First-principles data

Calculations on tetragonal Hf₂N in I4₁/amd, no. 141 (uniaxially strained by +1.6% along [110]) with DFT (PBEsol) yield a cell volume per atom of 15 Å³/atom.
With BEEF-vdW, we obtain for Sc3Cd2In in P4/mmm a cell volume per atom of 23 Å³/atom.
With rev-vdW-DF2, we obtain for stibnite (S₃Sb₂) (uniaxially strained by +1.5% along [001]) a cell volume per atom of 24 Å³/atom. In experiments on unstrained S3Sb2 (Pnma), the volume is 24.16 Å³/atom (diffraction).
Calculations on Ag2GeS3 in Cmc21 with DFT (PBEsol) yield a cell volume per atom of 22 Å³/atom. In experiments on it, the volume is 22.06 Å³/atom (diffraction).
With DFT (PBEsol), we obtain for orthorhombic SnTi₃ in Cmcm, no. 63 (-1.5% equibiaxial strain in (001)) a cell volume per atom of 17 Å³/atom.
With DFT (PBEsol), we obtain for Ta4IrAg3Al4 in Amm2 (at 10 GPa) a cell volume per atom of 15 Å³/atom.
Calculations on orthorhombic F₆PaRb in Cmme, no. 67 (pressure: 5 GPa) with r2SCAN+D3(BJ) yield a cell volume per atom of 15 Å³/atom. In the lab, F6PaRb (Cmme) at ambient pressure shows a volume of 17.73 Å³/atom (diffraction).
Calculations on SiSe2 in P-3m1 (+0.75% biaxial strain in the (0001) plane) with HSE06+D3 yield a cell volume per atom of 22 Å³/atom. In the lab, unstrained SiSe2 (Ibam) shows a volume of 28.25 Å³/atom (diffraction).
Calculations on hexagonal CW (uniaxially strained by -1.2% along [11̄00]) with DFT (PBEsol) yield a cell volume per atom of 10 Å³/atom. Measurements on unstrained CW (P-6m2) find a volume of 10.32 Å³/atom (diffraction).
With MACE-MPA-0 (machine-learned potential), we obtain for monoclinic Ag₂OSnTe₃Zn in Cm, no. 8 a cell volume per atom of 27 Å³/atom.
Calculations on triclinic C₈H₈O₂Te₂ in P1̄, no. 2 with rVV10 yield a cell volume per atom of 11 Å³/atom.
Calculations on B4BiAsSb2 in Amm2 with PET-OMat-S (machine-learned potential) yield a cell volume per atom of 18 Å³/atom.
Calculations on rhombohedral BaO₃Sn in R3̄, no. 148 (pressure: 15 GPa) with mBEEF yield a cell volume per atom of 14 Å³/atom. Measurements on BaO3Sn (Pm-3m) at ambient pressure find a volume of 13.87 Å³/atom (diffraction).
Calculations on orthorhombic AgI₄Li₃ in Amm2, no. 38 with MACE-MPA-0 (machine-learned potential) yield a cell volume per atom of 35 Å³/atom.
With DFT (PBEsol), we obtain for LaAg2AlPb in I4mm (I4mm order with 50% unlike pairs) a cell volume per atom of 23 Å³/atom.
Calculations on orthorhombic LaO₄Ta with DFT (r2SCAN) yield a cell volume per atom of 14 Å³/atom. In the lab, it shows a volume of 13.70 Å³/atom (diffraction).
Calculations on RhNiPt2Al4 in Imm2 with DFT (PBEsol) yield a cell volume per atom of 13 Å³/atom.
Calculations on monoclinic C₄H₄As₈ in P2₁/c, no. 14 with r2SCAN+D3(BJ) yield a cell volume per atom of 18 Å³/atom.
With PET-MAD-S 1.6 (machine-learned potential), we obtain for orthorhombic BIn₃P₄ in Imm2, no. 44 (+1.2% equibiaxial strain in (001)) a cell volume per atom of 23 Å³/atom.
Calculations on orthorhombic O₈V₂W in Cmm2, no. 35 (+1% equibiaxial strain in (001)) with DFT (r2SCAN) yield a cell volume per atom of 13 Å³/atom.
With PET-OMAD-S (machine-learned potential), we obtain for monoclinic Al₂BCu₄InS₈ in C2, no. 5 (+1% equibiaxial strain in (001)) a cell volume per atom of 18 Å³/atom.
Calculations on monoclinic CaLi₂S₆Y₃ in C2/m, no. 12 with PET-OMat-S (machine-learned potential) yield a cell volume per atom of 21 Å³/atom.
With DFT (LDA), we obtain for rhombohedral C₆GeSi₇ in R3m, no. 160 (pressure: 2 GPa) a cell volume per atom of 11 Å³/atom.
With DFT (LDA), we obtain for orthorhombic Br₂NaO₄P₃ in Amm2, no. 38 (remark: doubtful: it relaxed to a cell whose proportions differ from the given one's by over 8%) a cell volume per atom of 14 Å³/atom.